Computed values

compound & space group & system & experimental value & theory & atomic volume [Å3/atom] \\
\hline
HfSn3S6Se2 & C2/m & - & - & DFT-r2SCAN & 24.5 \\
CoNi2Ga3 & P4/mmm & at 4 GPa & - & DFT-PBEsol & 11.5 \\
LaYTl2S4 & P2/m & +1.6% (001) biaxial strain & - & DFT-r2SCAN & 28.3 \\
ScAuAg2 & P4mm & - & - & r2SCAN+SOC & 18.3 \\
CaAu4Sb2 & R-3m & - & - & PET-OMAD-S (machine-learned potential) & 21.3 \\
LaRh2PtB & P4/mmm & - & - & r2SCAN+rVV10 & 15.7 \\
TlAsSe2 & R3m & - & TlAsSe2 (P21/c): volume = 27.29 Å³/atom (293 K, diffraction) & vdW-DF3-opt1 & 25.3 \\
ZrAl3-type Pd3In & I4/mmm & -1% (100) biaxial strain & - & DFT-r2SCAN & 15.8 \\